## CaO$_8$P$_2$Ti (space group #12)
r2SCAN meta-GGA results
median energy of the optical transitions: 9.445 eV

## CoZn$_8$ intermetallic (space group #189)
PET-OMat-S (machine-learned potential) results
shear modulus (Hill average): 21.64 GPa
Young's modulus (Hill average): 59.28 GPa
elastic constant C11: 127.3 GPa
elastic constant C12: 68.79 GPa
elastic constant C13: 51.94 GPa
elastic constant C33: 95.63 GPa

## Y$_2$PdMn$_3$Ga$_4$ intermetallic (space group #115)
PBEsol+SOC results
net magnetic moment: 1.00 μB per atom

## indium gallium selenide InGa$_2$Se$_4$ (space group #111), (100) plane strained biaxially by +2.4%
r2SCAN meta-GGA results
volume: 27.9 Å³ per atom

## cadmium mercury sulfide Cd$_2$HgS$_3$ (space group #156)
HSE06 hybrid DFT results
calculated smallest direct gap: 1.053 eV

## C14H20CuF12N2O2 (space group P2/c), at 1.5 GPa
HSE03 results
calculated band gap: 3.45 eV

## PtSeTe (space group #164)
vdW-DF results
remark: doubtful: it includes the strain energy of another functional's geometry
formation energy: -0.11 eV per atom

## gadolinium silver aluminum germanide GdAgAl$_4$Ge$_2$ (space group #166)
DFT (PBEsol) results
calculated band gap: 0.00 eV

## C10H12P2O4 (space group P-1)
SOGGA11 results
mean electron effective mass: 2.34 electron masses

## rhombohedral lanthanum gallate, shear strain of +5.4% between the [0001] and [1$\bar{1}$00] directions
OFR2 results
calculated band gap: 3.59 eV
measured: unstrained LaGaO3 (Pnma): band gap = 4.4 eV

## TiCuPtAl intermetallic (space group #216)
r2SCAN meta-GGA results
density of states within about 0.2 eV of the Fermi level: 0.372 states/eV per atom
mean Fermi velocity: 2.727 10⁵ m/s

## SSb (space group #12)
rVV10 results
density: 4.626 g/cm³
mean distance to the nearest neighbour: 2.578 Å
lattice constant a: 14.06 Å
lattice constant b: 3.858 Å
lattice constant c: 4.153 Å
β of the conventional cell: 101.3 °